Calculated properties

Mo2SSe3 in P-3m1, ordering with P-3m1 symmetry, 5% of pairs unlike by PET-OMAD-S+D3(BJ) (machine-learned potential) → cell volume per atom 18.1 Å³/atom
Al4PSb3 in Pmm2 by PBE → cell volume per atom 27.7 Å³/atom
MnFe4Si3 in Amm2 by PBE → magnetic moment 1.08 μB per atom [lab value: MnFe4Si3 (alloy, P63/mcm): saturation moment per atom 0.9523 μB (20 K, vibrating-sample magnetometry)]
Mo2W2Se3Te5 in Pm, uniaxial [010] strain of +1.5% by r2SCAN+rVV10 → cell volume per atom 24.4 Å³/atom
Cd2SSe in P3m1 by PBE (remark: without LO-TO splitting) → top zone-centre optical mode 248 1/cm
SnGeO4 in P-3m1, +2% biaxial strain in the (0001) plane, other dimensions held by LDA → calculated VBM–CBM gap 1.68 eV
AlGaInSb3 in P3m1, (0001)-plane biaxial strain: +1.5%, cell clamped out of plane by AM05 → strain-induced change in total energy 4.118 meV atom⁻¹, average in-plane stress (tensile positive) 1.577 GPa
ScGa2Y3N6 in Cm by PBEsol → ε(0) 14.9
ZnCd2Cl6, nanosheet, both in-plane lattice constants changed by +1.2% by HSE06 → calculated minimum direct energy gap 5.792 eV
Ba3PbHf2O9 in P4/mmm by MACE-MPA-0 (machine-learned potential) → wavenumber of the lowest-lying optical phonon at the Brillouin zone centre (negative if imaginary) 57.64 1/cm
ScPb2NbO6 in Amm2 by LAK → directional harmonic mean hole mass ⟨1/m_h*⟩⁻¹ 0.694 m_e
Ni2ZnO4 spinel, ferromagnetic by PBEsol → magnetic moment 0.28 μB per atom